DFT results

RuCuAl4 in P21/m, -1.5% uniaxial strain along [001] by PBE -> DOS within ~0.4 eV of EF 0.406 states/eV per atom
TaNbW2 in F-43m, at 3 GPa by r2SCAN -> DOS within ~0.2 eV of EF 0.678 states/eV per atom, average electron speed at the Fermi level 6.983 10⁵ m/s
damiaoite (PtIn₂) by PET-OMat-S (machine-learned potential) -> incompressibility 87 GPa
Ba₃SrNb₂O₉ in P6₃/mmc, #194, -1.5% biaxial strain in the (0001) plane by HSE06@PBE -> calculated band gap Eg 5.41 eV
perovskite-type RbNbO₃ in Amm2, #38, -1.5% biaxial strain in the (001) plane by PBE -> strain energy per atom 5.406 meV/atom, direction-averaged in-plane stress σip (positive for tension) -3.889 GPa
HfTiO₄ in C2/m, #12, C2/m order with 75% unlike pairs by MACE-MPA-0 (machine-learned potential) -> cell volume per atom 13.0 Å^3/atom
TiGeSi₂O₈ in Immm, #71, +1% biaxial strain in the (100) plane by r2SCAN -> cell volume per atom 9.0 Å^3/atom
RuO₂ in I4₁/amd, #141 by r2SCAN -> cell volume per atom 12.0 Å^3/atom [lab value: RuO2 (P42/mnm): volume 10.45 Å³/atom (diffraction)]